First-principles data

- SnNbTi2 (space group Ama2), Sn(Ti) (q = 0) defect (site 2 of 2), relative to the pure elements, supercell of 32 atoms: r2SCAN formation energy 0.59 eV
- V4SbSe8 (space group F-43m), (001) face, 5.1 Å thick: optPBE-vdW vacuum work function 5.11 eV
- CoSrAsO6 (space group P312), (11-20) face, 9.7 Å thick: r²SCAN+rVV10 ionization potential 7.13 eV
- Sc3Ir2Zn (space group P4/mmm): PBEsol ΔEf -0.82 eV atom⁻¹
- Co2NiCu (space group P3m1): PBEsol+DMFT largest long-lived d-shell local moment in the paramagnetic state 0.777 μ_B, largest instantaneous d-shell moment m_inst 1.598 μ_B, m*/m_band 2.133
- α-zinc orthovanadate, Ge(Zn) defect (site 1 of 2), 1-in-6 replacement: r²SCAN50 (remark: doubtful) calculated maximum bandgap in the neighbourhood of the Fermi energy 5.408 eV; vs lab value: undoped Zn3V2O8 (Cmce): band gap = 2.96 eV (powder, UV-vis absorption edge with integrating sphere)
- TiMnTe4 (space group P-3m1), Sn substituting for Ti, 1 in 4: r2SCAN density of states within about 0.4 eV of the Fermi energy 0.437 states/eV per atom, DOS spin polarization near EF 32.94 %, maximum local spin moment 3.711 μ_B
- LaGaSe2 (space group Pmc21): r2SCAN calculated maximum bandgap in the neighbourhood of the Fermi energy 0.849 eV, calculated gap between the highest occupied and lowest unoccupied levels 0.849 eV
- ordered LaIn0.5Ga0.5 (space group P4/mmm), Cu(Ga) defect, 1-in-8 replacement: HSE06 density of states within about 0.4 eV of the Fermi energy 0.486 states/eV per atom
- CuLaBaS3 (space group P21/m), (010) face, 6.1 Å thick: AM05 ionization potential 3.60 eV
- PdTiP, slab cut parallel to the (001) plane, roughly 11 angstroms thick, using the ordered phase's crystallographic axes, outermost titanium atoms replaced by vanadium: r2SCAN density of states within about 0.2 eV of the Fermi energy 0.488 states/eV per atom, DOS spin polarization near EF 31.38 %, maximum local spin moment 2.202 μ_B
- GaInAuCa (space group C2/m): r²SCAN+D4 density of states within about 0.2 eV of the Fermi energy 0.293 states/eV per atom
- L12 Ru3Nb, Al(Nb) defect, 12.5% Al substitution: r2SCAN lattice parameter a 3.863 Å, avg. dopant–NN distance (12 neighbors) 2.693 Å, lattice volume change on a per-atom basis -0.632 %
- ScIBr (space group P21/m), freestanding sheet, number of layers: 4: r²SCAN+D3(BJ) vacuum work function 3.26 eV
- RbCuFCl2 (space group I4/mcm), (100) surface, 7.3 Å film: PBEsol vacuum work function 6.27 eV
- Sc3RuCo2Sn3 (space group P-62m), (10-10) surface, 19.2 Å film: BEEF-vdW density of states within about 0.2 eV of the Fermi energy 0.704 states/eV per atom, DOS spin polarization near EF 0.70 %, maximum local spin moment 0.477 μ_B
- Sc2ZrCoCu2Al3 (space group Amm2), (010) surface, 11.3 Å film: r2SCAN ⟨dNN⟩ 2.509 Å, slab thickness between the outermost nuclei 9.944 Å, minimum interatomic distance 2.381 Å
- Rh2Cr (space group Cmcm): SevenNet-0 (machine-learned potential) (remark: doubtful: it relaxed to a cell whose proportions differ from the given one's by over 8%) volume 13.4 Å³ per atom
- ordered CdTe0.5Se0.5 (space group P-4m2): bond-order (force field) volume 30.6 Å³ per atom
- Al2NP (space group Pmn21): PBEsol calculated gap between the highest occupied and lowest unoccupied levels 0.136 eV
- LiNbO2 (space group P63/mmc): HSE06 calculated maximum bandgap in the neighbourhood of the Fermi energy 2.453 eV, calculated gap between the highest occupied and lowest unoccupied levels 2.453 eV
- AuPdV2S4 (space group P-3m1), In(V) defect, 1-in-8 replacement: r2SCAN (remark: doubtful) ΔE_sub 3.87 eV
- Ni2Co (space group C2/c), (001) face, 12.0 Å thick: PBEsol surface energy γ 2.39 J/m²
- WNbHfC3 (space group P3m1), (11-20) face, 4.7 Å thick: HSE06 calculated energy band gap 0.00 eV